| crystal | symmetry | system | measured | theory | remark | highest Γ-point phonon frequency [1/cm] |
|---|---|---|---|---|---|---|
| KIF2 | P63/mmc | -1.5% biaxial strain in the (10-10) plane | - | LDA+SOC | without LO-TO splitting | 484 |
| AgPd2Sc | P4/mmm, #123 | on the lattice of ScPd2Cu | - | PET-OMat-S (machine-learned potential) | without LO-TO splitting | 243 |
| ReRbCl6 | R-3, #148 | +1% biaxial strain in the (10-10) plane, other dimensions held | - | r2SCAN | without LO-TO splitting | 371 |
| NiTaSi | F-43m, #216 | - | - | r2SCAN | without LO-TO splitting | 306 |
| Cd3Mg2S3Se2 | R3m, #160 | +1.5% biaxial strain in the (0001) plane | - | PET-MAD-S 1.6+D3(BJ) (machine-learned potential) | without LO-TO splitting | 370 |
| Sc2NiAs | Amm2 | -3% biaxial strain in the (001) plane, other dimensions held | - | r2SCAN | without LO-TO splitting | 295 |
| NiSc2Mg2 | I4/mmm, #139 | - | - | MACE-MPA-0 (machine-learned potential) | without LO-TO splitting | 241 |
| BiCa2Sb2 | Immm, #71 | - | - | r2SCAN | without LO-TO splitting | 182 |
| Zn2Pd2MgBa | P-3m1, #164 | -0.5% biaxial strain in the (11-20) plane | - | HSE06 | without LO-TO splitting | 234 |
| Al2Ga2InAs5 | I-4m2, #119 | - | - | r2SCAN | without LO-TO splitting | 384 |
| RhAuTe2 | R-3m, #166 | - | - | r2SCAN | without LO-TO splitting | 231 |
| A15 IrMo3 | - | -1% uniaxial strain along [111] | - | HSE12 | without LO-TO splitting | 230 |
| CuPtScMg | F-43m, #216 | - | - | PBEsol | without LO-TO splitting | 286 |
| Ga3P2Sb | Cm | - | Ga3P2Sb (alloy, F-43m): highest zone-centre phonon = 335 cm⁻¹ (film, Raman scattering) | CHGNet 0.3.0 (machine-learned potential) | without LO-TO splitting | 259 |
| CoLuSi | P4/nmm, #129 | - | - | HISS | without LO-TO splitting | 388 |
| SnNi4Gd | Cmmm, #65 | - | - | PBEsol | without LO-TO splitting | 314 |
| Sn3Ba2O8 | C2/m, #12 | - | - | r2SCAN+D3(BJ)-ATM | without LO-TO splitting | 623 |
| AuNi4Sc | F-43m, #216 | +3.6% uniaxial strain along [111] | - | SOGGA | without LO-TO splitting | 371 |
| Al3P2Sb | I-4m2, #119 | on the lattice of Al3P2As | - | LDA | without LO-TO splitting | 462 |
| PdCsBr3 | C2/m, #12 | +4.5% biaxial strain in the (100) plane, other dimensions held | - | r2SCAN | without LO-TO splitting | 255 |
| ZnAg2GeTe4 | I-4, #82 | +3.6% shear strain between [100] and [001] | - | PBEsol | without LO-TO splitting | 214 |
| K3ClBr2 | P-3m1, #164 | at 2 GPa | - | PBEsol | without LO-TO splitting | 187 |
| RuTaWV | F-43m, #216 | - | - | LDA | without LO-TO splitting | 225 |
| TaSi2C3 | P3m1 | +2% uniaxial strain along [0001], other dimensions held | - | HSE06 | without LO-TO splitting | 782 |